Simulation summary

- TlRbLa2O4 in P-6m2: optB88-vdW V/N 19.7 Å^3/atom
- C4H12Br4FeP in F-43m, no. 216, at p = 1 GPa: HSE06+D3 V/N 14.2 Å^3/atom
- PaRu2In in Fm-3m, +0.8% biaxial strain in the (001) plane: PBEsol crystal density 12.60 g/cm^3, mean nearest-neighbour (NN) spacing 2.863 Å, shortest Pa nearest-neighbour distance 2.863 Å, largest Pa–ligand distance in the first coordination shell 2.863 Å, (001) out-of-plane strain -1.124 %
- Nb3B4 in Immm, no. 71: PET-MAD-S 1.6 (machine-learned potential) V/N 10.5 Å^3/atom [experiment: volume 10.97 Å³/atom (diffraction)]
- Ag2SnS2Te in Cmc21: HSE06 V/N 27.5 Å^3/atom
- Al8As7Sb in R3, no. 146: HSE06 calculated E_gap 0.72 eV
- Au2AgSn4 in R-3m, at 1.5 GPa: r2SCAN V/N 23.6 Å^3/atom
- Sc2AuAl in P4/mmm, no. 123: HISS+SOC calculated E_gap 0.00 eV
- CuGa2Te4 in Ama2, no. 40: PBEsol V/N 28.1 Å^3/atom
- CoNi2Cu3Al6 in Pm, no. 6, biaxial ε_∥ = +3%, (001) plane: PBEsol largest Ni–ligand distance in the first coordination shell 2.560 Å, (001) out-of-plane strain -2.729 %
- SrCaAl2O5 in Cm: MACE-MPA-0 (machine-learned potential) formation energy from the elements -3.11 eV per atom
- Hf3TiPd12 in P-3m1, no. 164: PBEsol (remark: without LO-TO splitting) highest-frequency Γ mode without LO–TO splitting 229 cm⁻¹